Computed values

## Co2MoAl (Fm-3m)
PET-OMat-S (machine-learned potential) results
lowest Γ-point phonon frequency excluding acoustic modes (imaginary reported as negative): 185.2 cm^-1

## cubic lithium hydride (LiH) (Fm-3m), +3% uniaxial strain along [110]
PBE+D3(BJ) results
atomic volume: 7 Å^3/atom
lab value: unstrained LiH (Fm-3m): volume = 8.16 Å³/atom (diffraction)

## SnNbSe4, two-dimensional (2D) nanosheet
PBE results
formation energy per atom: -0.5 eV per atom

## trigonal Al2LaScO6 (P-3m1)
GW (G0W0 from PBE) results
calculated lowest direct band-gap energy E_dir: 5.508 eV

## cubic ZnFe5O8 (F-43m), -1.2% uniaxial strain along [110]
PBE results
remark: doubtful
mean density of states in a window of roughly ±0.4 eV centred on E_F: 0.514 states/eV per atom
degree of spin polarisation around E_F: -40.43 %

## tetragonal strontium titanate (SrTiO3) (P4mm)
PBE+U results
calculated VBM–CBM gap: 2.3 eV
lab value: SrTiO3 (Pm-3m): band gap = 3.2 eV (298 K)

## trigonal NbSnTiS6 (P3m1), +1% uniaxial strain along [11-20]
PBE+D3(BJ) results
atomic volume: 20 Å^3/atom

## tetragonal tantalum digermanide (TaGe2) (I4/mmm), +3% uniaxial strain along [100]
PET-OMat-S (machine-learned potential) results
remark: without LO-TO splitting
top zone-centre optical mode: 207 cm^-1

## antifluorite K2Se (Fm-3m), +1.5% biaxial strain in the (001) plane
HSE06@PBE results
calculated VBM–CBM gap: 3.0 eV

## cubic CdCoHo4 (F-43m)
PBE results
formation energy per atom: -0.3 eV per atom

## tetragonal molybdenum monoboride, +3% biaxial strain in the (100) plane
r2SCAN results
mean density of states in a window of roughly ±0.2 eV centred on E_F: 0.355 states/eV per atom
strain energy: 35.27 meV per atom
average in-plane normal stress (+ tensile, − compressive): 17.42 GPa

## trigonal Ge2VSbTe5 (P3m1), -0.8% biaxial strain in the (0001) plane
rev-vdW-DF2 results
net magnetization: 0.2 μB/atom